Q: What does LDA give for rutile HfO2 in P4_2/mnm, #136?
A: The volume is 12.1 Å³/atom.
As measured, HfO2 (P21/c) has a volume of 11.53 Å³/atom (diffraction).

Task: estimate the MEAM (force field) result for CaF2-type Al2Pt (+2% equibiaxial strain in (001)) (remark: without LO-TO splitting).
Answer: highest phonon wavenumber at q = 0 (without LO–TO splitting) 395 cm⁻¹

Task: estimate the SevenNet-l3i5 (machine-learned potential) result for monoclinic AlGa6P2As5 in Cm, #8 (uniaxially strained by +0.5% along [100]).
Answer: elastic strain energy 0.116 meV/atom and uniaxial stress (+ tensile, − compressive) 0.329 GPa

Task: estimate the PBE result for cubic CrAgRb2F6 in Fm-3m, #225 (uniaxially strained by -1% along [110]).
Answer: largest local spin magnetic moment μ_spin 2.818 μ_B, elastic strain energy 0.293 meV/atom and uniaxial stress (+ tensile, − compressive) -0.398 GPa

Q: What does r2SCAN give for wakefieldite (VCeO4) (+1.6% equibiaxial strain in (100))?
A: The largest local spin magnetic moment μ_spin is 0.841 μ_B, the elastic strain energy is 4.848 meV/atom and the avg. in-plane stress (+ = tension) is 3.697 GPa.

Q: What does revTPSS give for orthorhombic ordered Mg0.5Zn0.5O in Pmn2_1, #31 (-1% equibiaxial strain in (001))?
A: The computed bandgap is 1.72 eV.
When Mg0.5Zn0.5O (alloy) is measured, the band gap is 4.5 eV (film, metastable solid solution).

Task: estimate the PBE+D3(BJ) result for trigonal Sn4HfS10 in P-3m1, #164.
Answer: computed bandgap 1.06 eV

Q: What does PBEsol give for monoclinic AlGa3In2P6 in Cm, #8 (-0.8% equibiaxial strain in (100))?
A: The hole conductivity effective mass (directional harmonic mean) is 0.262 m_0, the elastic strain energy is 1.475 meV/atom and the avg. in-plane stress (+ = tension) is -1.293 GPa.

Task: estimate the LDA result for a 2D sheet of AuBr (+6% in-plane uniaxial strain perpendicular to the shortest lattice vector).
Answer: computed E_g (direct) 1.900 eV

Task: estimate the LDA result for trigonal ordered Sc0.5Al0.5N in P3m1, #156 (uniaxially strained by +1.2% along [11-20]).
Answer: average electronic part of the relative permittivity 5.950

Q: What does PBE give for HfTi2NbN4 in P2/m?
A: The heat of formation is -1.55 eV/atom.

Task: estimate the mBJ result for ZnSnSe2 in Pm.
Answer: average electron effective mass 0.30 m_0